Computed values

When Hf2CN (C2/m) is calculated with GGA-PBE, the volume is 12 Å³ per atom.

We ran PET-MAD-S 1.6 (machine-learned potential) on orthorhombic ordered Ga₀.₅Al₀.₅ (Aem2, orthorhombic) and found that its volume is 19 Å³ per atom.

We ran vdW-DF-C09 on monoclinic AlGaIn₂As₄ (Cm, monoclinic) and found that its volume is 26 Å³ per atom.

We ran MACE-MPA-0 (machine-learned potential) on hexagonal PtScMgSi (P6₃mc, hexagonal) and found that its volume is 17 Å³ per atom.

When Ru8Ge2BP (I4mm) is calculated with optB86b-vdW, the volume is 14 Å³ per atom.

We ran PET-OMAD-S+D3(BJ) (machine-learned potential) on Hf2TiS6 (C2/m) and found that its volume is 19 Å³ per atom.

We ran SevenNet-l3i5 (machine-learned potential) on monoclinic Nb₂LiO₅ (P2/m, monoclinic) and found that its volume is 13 Å³ per atom.

When monoclinic Cd₄Se₂STe (Pm, monoclinic) is calculated with LDA, the volume is 28 Å³ per atom.

When tetragonal TiTaC₂ (P4/mmm, tetragonal) is calculated with MACE-MPA-0 (machine-learned potential), the volume is 11 Å³ per atom.

We ran PBE+D3(BJ) on trigonal Mg₄H₂O₅ (P-3m1, trigonal) and found that its volume is 9 Å³ per atom.

We ran Stillinger-Weber (force field) on trigonal ordered HgS₀.₅Se₀.₅ (P3m1, trigonal) and found that its volume is 27 Å³ per atom.

We ran GGA-PBEsol on NaCl-type BaTe and found that its volume is 42 Å³ per atom. In experiments on it, the volume is 42.62 Å³/atom (diffraction).

When InTe (P63/mmc) is calculated with r2SCAN+rVV10, the volume is 36 Å³ per atom. In the lab, InTe (Fm-3m) shows a volume of 29.22 Å³/atom (diffraction).

We ran r²SCAN on rhombohedral Ir₃La (R-3m, rhombohedral) and found that its volume is 19 Å³ per atom.

We ran r²SCAN on trigonal Mo₂ScCsO₈ (P-3m1, trigonal) and found that its volume is 20 Å³ per atom.

When Y2C electride (R-3m) is calculated with LDA, the volume is 22 Å³ per atom. In the lab, it shows a volume of 22.71 Å³/atom (diffraction).